* rhombohedral CuGeCl<sub>3</sub> in R3: r2SCAN+rVV10 mean atomic volume 27 Å^3/atom
* trigonal Mg<sub>5</sub>ZnO<sub>6</sub> in P-3m1: r²SCAN mean atomic volume 9 Å^3/atom
* Li2PdSi3 in P63/mmc: r²SCAN mean atomic volume 14 Å^3/atom
* LiCu2I3 in Cmc21: r2SCAN+rVV10 mean atomic volume 28 Å^3/atom
* orthorhombic Ti<sub>4</sub>B<sub>8</sub>H in Fmm2, non-spin-polarized: r²SCAN mean atomic volume 8 Å^3/atom
* cubic Na<sub>2</sub>PtH<sub>6</sub> in Fm-3m: r²SCAN mean atomic volume 11 Å^3/atom
* tetragonal sodium yttrium fluoride (NaYF<sub>4</sub>) in P4/mmm: r²SCAN mean atomic volume 13 Å^3/atom
* monoclinic cadmium orthotellurate (Cd<sub>3</sub>TeO<sub>6</sub>) in P2<sub>1</sub>/c: r²SCAN mean atomic volume 13 Å^3/atom
* Cd(IO3)2 in Fdd2: r2SCAN+rVV10 mean atomic volume 15 Å^3/atom; vs experimental value: Cd(IO3)2 (P212121): volume = 15.86 Å³/atom (diffraction)
* orthorhombic RbNaPd<sub>4</sub>P<sub>4</sub> in Pmc2<sub>1</sub>: r²SCAN mean atomic volume 22 Å^3/atom
* GaPd$_{2}$Pr in Pnma, No. 62: r²SCAN mean atomic volume 19 Å^3/atom
* Ba7Al10 in R-3m: GGA-PBE mean atomic volume 31 Å^3/atom
* tetragonal CaCu<sub>2</sub>Si<sub>2</sub> in I4/mmm: r²SCAN mean atomic volume 16 Å^3/atom; vs experimental value: volume = 16.32 Å³/atom (diffraction)
* orthorhombic NaGe<sub>2</sub>N<sub>3</sub> in Cmc2<sub>1</sub>: r²SCAN mean atomic volume 12 Å^3/atom
* monoclinic Ca<sub>3</sub>AcCu<sub>3</sub>Si<sub>3</sub> in P2<sub>1</sub>/m: r²SCAN mean atomic volume 23 Å^3/atom
* LuCuGa3 in I4mm: BEEF-vdW mean atomic volume 18 Å^3/atom